Calculated properties

Within HSE06, MgMnW₂O₈ (space group P2) (spins up-up-down) is found to have a calculated band gap of 2.74 eV. Within MN12-L, rhombohedral graphite (C) (space group R3̄m) is found to have a calculated band gap of 0.00 eV. Experiment gives C (diamond, Fd-3m) a band gap of 5.47 eV. CsLiZrF₆ (space group P3̄1c) was studied in HSE06, where its calculated band gap equals 9.19 eV. Cs₂PdS₂ (space group Immm) (on the lattice of Cs2PdSe2) was studied in HSE06, where its calculated band gap equals 2.12 eV. Within GW (G0W0 from r2SCAN), AlIn2Se3 (space group P1) (+3.6% uniaxial strain along [010], other dimensions held) is found to have a calculated band gap of 1.81 eV. HfSn₄S₈Se₂ (space group C2/m) (-3% biaxial strain in the (001) plane) was studied in r2SCAN+D3(BJ), where its calculated band gap equals 0.52 eV. Sn₂HfF₈ (space group C2/m) (+0.75% biaxial strain in the (001) plane) was studied in rev-vdW-DF2, where its calculated band gap equals 3.97 eV. Within HSE06, Au₂CdSiSe₃Te (space group Cm) is found to have a calculated band gap of 0.74 eV.